Computed values

Ca2MgN2 [C2/m, No. 12] was studied in MACE-MPA-0 (machine-learned potential) (remark: without LO-TO splitting), where its top optical phonon equals 523 cm⁻¹.
SrC2 [C2/m, No. 12] was studied in vdW-DF3-opt1 (remark: without LO-TO splitting), where its top optical phonon equals 1886 cm⁻¹. In experiments on SrC2 (I4/mmm), the highest zone-centre phonon is 1850 cm⁻¹ (powder).
Within GGA-PBEsol, MgInAlO4 [R3m, No. 160] (+3% uniaxial strain along [0001]) (remark: without LO-TO splitting) is found to have a top optical phonon of 662 cm⁻¹.
Ga2Te3 [Imm2, No. 44] was studied in PET-OMAD-S (machine-learned potential) (remark: without LO-TO splitting), where its top optical phonon equals 223 cm⁻¹.
ordered ZnGePSb0.5As0.5 [P1, No. 1] (+2.4% biaxial strain in the (001) plane, other dimensions held) was studied in GGA-PBEsol (remark: without LO-TO splitting), where its top optical phonon equals 339 cm⁻¹.
K2ScH5 [P4/mmm, No. 123] was studied in SevenNet-0 (machine-learned potential) (remark: without LO-TO splitting), where its top optical phonon equals 1509 cm⁻¹.
Within r2SCAN+D3(BJ)-ATM, YInSe3 [Pnma, No. 62] (remark: without LO-TO splitting) is found to have a top optical phonon of 220 cm⁻¹.
K3LuBrCl5 [P1, No. 1] was studied in r²SCAN (remark: without LO-TO splitting), where its top optical phonon equals 268 cm⁻¹.